Simulation summary

MACE-MPA-0 (machine-learned potential) run on tetragonal Nb2V2TaSi10 in No. 139 (remark: without LO-TO splitting) finished: top zone-centre optical mode = 385 1/cm
r2SCAN+D3(BJ) run on monoclinic C2H6Hg2O6Te2 in No. 15, pressure: 6 GPa finished: cell volume per atom = 10.2 Å^3/atom
HSE06 run on Ca4NiPd3Zn2 in C2 finished: cell volume per atom = 21.2 Å^3/atom
GGA-PBEsol run on tetragonal WV4 in No. 87 finished: D(E) averaged from about 0.2 eV below to about 0.2 eV above EF = 1.360 states/eV per atom, Hill-averaged shear modulus GH = 55.33 GPa, E_VRH = 153.1 GPa, second-order elastic constant C11 = 306.8 GPa, second-order elastic constant C12 = 192.5 GPa, second-order elastic constant C13 = 157.0 GPa
HSE06+D3(BJ) run on monoclinic TaLuS4 in No. 10 finished: calculated minimum direct band gap = 0.614 eV, Hill-averaged shear modulus GH = 33.70 GPa, E_VRH = 81.00 GPa, isotropic Poisson ratio (VRH) = 0.202
SG4 run on orthorhombic WVB4 in No. 51 finished: D(E) averaged from about 0.4 eV below to about 0.4 eV above EF = 0.450 states/eV per atom
GGA-PBEsol run on trigonal Cd3Mg3Se4Te2 in No. 156 finished: cell volume per atom = 29.3 Å^3/atom
HSE06 run on rhombohedral MnK2GeF6 in No. 148, spin spiral, turn angle 120° finished: largest atomic spin magnetic moment = 4.624 Bohr magnetons
r²SCAN run on Lu4Sn3PbO14 in R-3m finished: formation energy per atom = -2.70 eV/atom
r2SCAN+D4 run on trigonal Al3Ga3P4N2 in No. 156 finished: cell volume per atom = 16.7 Å^3/atom
HSE06 run on orthorhombic K2TeI2Br2 in No. 59 finished: crystallographic density Dx = 3.488 g/cm3, average nearest-neighbor distance = 3.023 Å, unit-cell parameter a = 8.142 Å, lattice constant b = 8.948 Å, c = 8.096 Å
r²SCAN run on cubic GaRu3 in No. 225 finished: formation energy per atom = 0.05 eV/atom
optB88-vdW run on Ti2TaNbCo4Al4 in Cm, +3% biaxial strain in the (001) plane finished: D(E) averaged from about 0.4 eV below to about 0.4 eV above EF = 0.830 states/eV per atom
r²SCAN run on tetragonal SnZrSi2O8 in No. 82, ε_biax = +1.5% in the (001) plane finished: CBM effective mass = 0.52 m_0
r²SCAN run on orthorhombic GaAu3 in No. 71 finished: D(E) averaged from about 0.2 eV below to about 0.2 eV above EF = 0.216 states/eV per atom, average electron speed at the Fermi level = 9.307 10⁵ m/s
vdW-DF-C09 run on chalcopyrite GaLiSe2 finished: calculated band gap = 2.21 eV; vs measured: band gap = 3.4 eV (powder, optical band gap)
SCAN run on tetragonal Al2ScGaN4 in No. 119 finished: hole conductivity effective mass (directional harmonic mean) = 0.441 m_0
HSE06 run on tetragonal ZnPd3Lu2Si4 in No. 115 finished: cell volume per atom = 16.6 Å^3/atom
BEEF-vdW run on trigonal Al2NbZr3C2 in No. 156, ε_biax = +2% in the (0001) plane finished: cell volume per atom = 17.0 Å^3/atom
r²SCAN run on trigonal Y3As2Bi in No. 164 finished: formation energy per atom = -1.59 eV/atom
HSE06+BSE run on Li6UO6 in R-3m, +3% uniaxial strain along [1-100], other dimensions held (remark: doubtful) finished: binding energy Eb of the lowest-energy direct exciton = 2.257 eV, energy of the first bright exciton = 3.269 eV
rVV10 run on tetragonal GaAuF5 in No. 85 finished: formation energy per atom = -1.80 eV/atom
r²SCAN run on rhombohedral InCsBr3 in No. 148 finished: formation energy per atom = -1.54 eV/atom
r²SCAN run on monoclinic Mg2Ge3 in No. 12 finished: crystallographic density Dx = 4.614 g/cm3, average nearest-neighbor distance = 2.863 Å, unit-cell parameter a = 4.848 Å, lattice constant b = 4.845 Å, c = 8.504 Å, conventional unit cell angle β = 106.3 degrees
MS2 run on GaAlPAs in Pmm2, -3% biaxial strain in the (001) plane finished: strain energy = 17.18 meV/atom, mean biaxial stress (tension positive) = -4.354 GPa
MACE-MPA-0 (machine-learned potential) run on trigonal Nb3CaBa2O9 in No. 164 finished: second-order elastic constant C44 = 80.90 GPa, isotropic Poisson ratio (VRH) = 0.323, longitudinal sound velocity vl (polycrystalline) = 6.562 km s⁻¹, polycrystalline transverse sound velocity = 3.357 km s⁻¹, ΘD (elastic) = 465.5 K
HSE06 run on rutile SnO2 finished: calculated band gap = 2.93 eV; vs measured: band gap = 3.6 eV (tetragonal)
GGA-PBEsol run on tetragonal CuLi2Cl3 in No. 139 finished: ΘD (elastic) = 327.6 K
GGA-PBEsol run on rhombohedral YRbS2 in No. 166 finished: ε(0) = 12.0
r²SCAN run on tetragonal MoFeSr2O6 in No. 123, P4/mmm site ordering, fraction of unlike pairs = 33% finished: D(E) averaged from about 0.4 eV below to about 0.4 eV above EF = 0.235 states/eV per atom, spin polarization near the Fermi level = -37.27 %, largest atomic spin magnetic moment = 3.884 Bohr magnetons, total energy with respect to the Fm-3m-ordered phase = 42.19 meV/atom
r²SCAN run on trigonal CoGe4 in No. 152 finished: compression modulus = 102 GPa
r2SCAN+rVV10 run on hexagonal Cu6PtCo in No. 187 finished: cell volume per atom = 11.9 Å^3/atom